Simulation summary

## SnTl$_4$Te$_3$ in No. 166, start: HSE06
G0W0 from HSE06 results
minimum direct energy gap E$_g$ from HSE06-based G₀W₀: 0.76 eV
G0W0 offset of the lowest direct gap above the band gap (HSE06 starting point): 0.39 eV

## Mn$_3$K$_2$F$_{12}$ in No. 166
r²SCAN+U results
remark: the magnetic order is undecided
maximum local magnetic moment: 4.12 Bohr magnetons
J$_s$: 0.51 T
E(lowest non-FM order) − E(FM): 0.0 meV per magnetic atom

## Tc$_2$MnSrO$_6$ in No. 26
r²SCAN+U results
V/N: 11.6 A^3/atom

## Hg$_4$CsBrCl$_4$ in No. 12
r²SCAN+rVV10 results
magnetic moment per atom: 0.00 μB per atom

## Ti$_3$NaK$_2$Se$_8$ in No. 166
r²SCAN results
mass density: 3.78 g/cc
ΔE vs. competing phases: 78 meV atom⁻¹
cohesive energy (E$_{coh}$): 3.90 eV per atom
DOS at the Fermi level: 0.34 per eV per atom

## IrZrHf in No. 69
r²SCAN results
magnetic moment per atom: 0.00 μB per atom

## BaCs$_3$ClF$_4$ in No. 140
r²SCAN results
mass density: 4.09 g/cc
cohesive energy (E$_{coh}$): 3.97 eV per atom

## GdSF in P4/nmm
r²SCAN+rVV10 results
mass density: 6.94 g/cc
ΔE vs. competing phases: -49 meV atom⁻¹
cohesive energy (E$_{coh}$): 6.11 eV per atom
experiment: density 6.85 g/cm³ (tetragonal PbFCl type, X-ray density)

## AgMnLi$_2$P$_2$ in No. 122, double counting: fixed, kelvin: 600
PBEsol+DMFT at 600 K with a fixed double counting, paramagnetic results
DMFT gap in the paramagnetic phase: 0.0 eV
largest dynamically screened local magnetic moment along a single axis in the paramagnetic phase (DMFT): 3.6 Bohr magnetons
largest equal-time local moment along one axis in DMFT: 3.74 Bohr magnetons

## NaK$_2$P in No. 194
HSE06 results
calculated electronic band gap: 1.03 eV

## NpBeBaN$_3$ in No. 63
r²SCAN results
maximum local magnetic moment: 1.92 Bohr magnetons
J$_s$: 0.26 T

## PbPt$_2$Y in No. 194
r²SCAN results
mass density: 13.53 g/cc
ΔE vs. competing phases: 54 meV atom⁻¹
cohesive energy (E$_{coh}$): 5.44 eV per atom
DOS at the Fermi level: 0.48 per eV per atom

## ZrCrF$_6$ in No. 139
r²SCAN+U+rVV10 results
mass density: 3.09 g/cc
ΔE vs. competing phases: 75 meV atom⁻¹

## RbNa₂CoO₂ in No. 139
r²SCAN results
magnetic moment per atom: 0.00 μB per atom

## Co$_2$La$_2$Cl in No. 187
r²SCAN results
V/N: 23.3 A^3/atom

## BiAgCs$_2$ in No. 67
HSE06 results
calculated electronic band gap: 1.40 eV

## SnRhTa$_6$ in No. 200
PBE results
V/N: 18.1 A^3/atom

## double perovskite WCa$_3$O$_6$
HSE06 results
calculated electronic band gap: 4.70 eV
experiment: band gap 3.6 eV (powder, diffuse reflectance)

## SnAlNaS$_4$ in No. 82
HSE06 results
calculated electronic band gap: 3.59 eV

## Cs2KNiF6 in Fm-3m
r²SCAN results
remark: the magnetic order is undecided
magnetic moment per atom: 0.10 μB per atom

## CoSiP in No. 31
r²SCAN results
compression modulus: 169 GPa

## TiHgTl$_2$Se$_4$ in No. 121
r²SCAN+rVV10 results
mass density: 7.53 g/cc
ΔE vs. competing phases: 23 meV atom⁻¹
cohesive energy (E$_{coh}$): 3.36 eV per atom

## MnIr3C in Pm-3m
r²SCAN results
V/N: 13.4 A^3/atom

## OsNaF$_6$ in No. 225
r²SCAN results
formation energy from the elements: -2.35 eV per atom

## ZnCuBS$_3$ in No. 20
r²SCAN results
magnetic moment per atom: 0.00 μB per atom

## ReTiFeO$_7$ in No. 146
r²SCAN+U results
maximum local magnetic moment: 3.80 Bohr magnetons
J$_s$: 0.00 T
E(lowest non-FM order) − E(FM): -5.9 meV per magnetic atom

## Ra2PbTiO6 in Fm-3m
r²SCANh results
calculated electronic band gap: 2.56 eV

## NaNi2TeO6 in P1
r²SCAN+rVV10 results
maximum local magnetic moment: 1.56 Bohr magnetons
J$_s$: 0.00 T
E(lowest non-FM order) − E(FM): -30 meV per magnetic atom

## Mo8P5 in Pm
PBE results
mass density: 8.16 g/cc
ΔE vs. competing phases: 23 meV atom⁻¹
cohesive energy (E$_{coh}$): 5.73 eV per atom
DOS at the Fermi level: 0.59 per eV per atom

## CrBaH$_8$ in No. 119
r²SCAN results
calculated electronic band gap: 1.39 eV

## LuHS$_2$ in No. 11
an optimally tuned hybrid (PBE-based) results
tuned percentage of short-range HF exchange: 28.5 %
spread Ω of the Wannier function used in the optimal tuning: 2.20 Å²

## Ir$_2$Co$_3$MnTa$_2$ in No. 69
r²SCAN results
maximum local magnetic moment: 3.20 Bohr magnetons
J$_s$: 0.59 T
magnitude of the spin polarization at the Fermi level: 70 %
E(lowest non-FM order) − E(FM): 20 meV per magnetic atom